hexagonal magnesium cyanamide (P6₃/mmc) by revM06 -> calculated band gap 6.86 eV
cubic tin telluride, +3% uniaxial strain along [110] by hybrid DFT (HSE06) -> energy relative to the unstrained cell 9.039 meV/atom, uniaxial stress, positive in tension 1.586 GPa
Lu2AlSi2 (Immm) by WC (remark: doubtful: it includes the strain energy of another functional's geometry) -> formation energy -0.73 eV/atom
AgCuSc2Se4 (I-42m), +0.75% uniaxial strain along [001] by DFT (r2SCAN) -> lattice constant a 5.993 Å, lattice constant c 11.49 Å, density 4.643 g/cm³, mean distance to the nearest neighbour 2.497 Å, shortest distance from Sc to its first shell of neighbours 2.578 Å, longest distance from Sc to its first shell of neighbours 2.578 Å
Ca2La4CoNi3 (Cm) by DFT (r2SCAN) -> volume 26.5 Å³/atom
orthorhombic SbNbO₄ (Cmc2₁), +0.8% biaxial strain in the (001) plane by DFT (r2SCAN) -> lowest optical phonon at the zone centre (negative if imaginary) 57.74 cm⁻¹
Ti4PtCu (P4/mmm) by BEEF-vdW -> density of states within about 0.2 eV of the Fermi level 0.732 states/eV per atom
hexagonal MgCu₅ (P6̄2m) by EAM (force field) -> volume 14.1 Å³/atom
L10 VPt by hybrid DFT (HSE06) -> formation energy -0.67 eV/atom
Cu2STe (R3m) by PET-OMAD-S (machine-learned potential) (remark: without LO-TO splitting) -> highest zone-center phonon 329 cm-1
CsRbK2S2 (P4mm) by DFT-PBEsol -> calculated smallest direct gap 2.220 eV
monoclinic CaAu₂P (Cm) by DFT (LDA) -> calculated band gap 0.00 eV
rutile SnO2 (P42/mnm), -4.5% uniaxial strain along [110] by DFT (r2SCAN) -> volume 11.8 Å³/atom [observed: unstrained SnO2 (P42/mnm): volume = 11.91 Å³/atom (diffraction)]
K2AlInTe4 (I-42m) by DFT (r2SCAN) -> lowest optical phonon at the zone centre (negative if imaginary) 58.13 cm⁻¹, mean electronic relative permittivity 6.026, long-wavelength refractive index (mean over directions) 2.455
tetragonal Sr₂Au₂MgO₂Se₂ (I4/mmm) by DFT (r2SCAN) -> volume 18.4 Å³/atom
monoclinic RuAsTe (P2₁/c), +1.8% shear strain between [100] and [010] by hybrid DFT (HSE06) -> mean distance to the nearest neighbour 2.491 Å, shortest distance from Te to its first shell of neighbours 2.633 Å, longest distance from Te to its first shell of neighbours 2.686 Å